Calculated properties

Formula; Space group; Case; Method; Remark; ω_max(Γ) [cm^-1]; experiment
AuIn3As2Te2; #115; at 2 GPa; PBEsol+D4; without LO-TO splitting; 223; -
SnSi5C6; #25; -; GFN1-xTB (tight binding); without LO-TO splitting; 873; -
ordered WSi0.5Ge0.5; #10; -; PET-OMAD-S (machine-learned potential); without LO-TO splitting; 380; -
Ga2Al2N3P; Pmm2; -; DFT (PBEsol); without LO-TO splitting; 664; -
CuInSe2; P-4m2; +1.5% biaxial strain in the (001) plane; DFT (PBEsol); without LO-TO splitting; 201; unstrained CuInSe2 (I-42d): highest zone-centre phonon 212 cm⁻¹ (unpolarised far-infrared reflectivity)
BeAg2TiS4; #121; -; hybrid DFT (HSE06); without LO-TO splitting; 486; -
Ba2TiPdO6; #225; -; PET-OMat-S+D3(BJ) (machine-learned potential); without LO-TO splitting; 673; -
Rb2SeSO5; #1; -; MACE-MPA-0 (machine-learned potential); without LO-TO splitting; 1015; -